First-principles data

[r2SCAN+rVV10] NaZnP in F4̄3m: mass density = 3.58 g/cm3, decomposition energy ΔE_d (compound minus competing phases) = 186 meV per atom, cohesive energy of the solid = 2.47 eV per atom
[HSE06] CuSc₃SiS₇ in P6₃: calculated direct band gap = 2.56 eV
[r2SCAN+rVV10] Zr₅RuSb₂ in I4/mcm: cell volume per atom = 21.5 Å³ per atom
[PBE] LiMg₂Sn₂ in I4/mmm, wavelength: 300, thickness: 10: lowest principal plasma energy = 5.60 eV, reflectance R at λ = 300 nm = 81 %, −Re(ε)/Im(ε) at a wavelength of 300 nm = 2.66, L* value = 88, a* (redness/greenness) = -4, colour coordinate b* = 1
[HSE06] KI2Cl in P2/m: calculated direct band gap = 2.05 eV
[HSE06] Ca₂GaNbO₆ in R3: calculated direct band gap = 5.47 eV
[r2SCAN] ordered In₀.₅Ga₀.₅N in Pna2₁: calculated band gap = 0.98 eV [experiment: In0.5Ga0.5N (alloy, wurtzite, P63mc): band gap 1.75 eV (film, 295 K, optical absorption)]
[r2SCAN] K₂Sn₂O₃ in R32: ion-clamped dielectric constant = 4.61, lowest optical phonon frequency = 30 cm⁻¹, maximum zone-center phonon frequency with LO-TO splitting = 748 cm⁻¹, vibrational frequency of potassium moving in phase with its own copies = 121 cm⁻¹
[a calculation of effective masses (r2SCAN on HSE06's structure, without spin-orbit coupling)] NaZn₂ScO₄ in R3̄m: minimum eigenvalue of the hole effective-mass tensor = 1.30 m_0, largest principal effective mass of holes = 10.16 m_0, VB1–VB2 splitting at the VBM = 0.00 eV, minimum CB to CB+1 separation ΔE_min around the CBM = 1.25 eV, minimum VB1–VB2 splitting over states near the VBM = 0.00 eV
[a switching path (energies and Berry phases in r2SCAN+rVV10)] β-GaO(OH): intrinsic coercive field = 12.1 MV/cm
[r2SCAN] CaNbO₃(OH) in Pca2₁: total magnetic moment per atom = 0.00 μ_B/atom
[PBE] La₂MgIr₃ in R3̄m: formation energy = -0.58 eV per atom
[r2SCAN] Nb₆AlTe in F4₁32: mass density = 8.26 g/cm3, decomposition energy ΔE_d (compound minus competing phases) = -3 meV per atom, cohesive energy of the solid = 5.82 eV per atom, DOS at E_F = 0.97 per eV per atom
[DD-r2SCANH with spin-orbit coupling] Ca2AlTaO6 in R-3: bandgap difference (lowest direct − fundamental, DD-r2SCANH) = 0.11 eV
[PBE0] Ca2(CN2)F2 in P21/m: formation energy = -2.24 eV per atom
[r2SCAN] CuScS₂ in P3m1: mass density = 3.95 g/cm3, decomposition energy ΔE_d (compound minus competing phases) = -32 meV per atom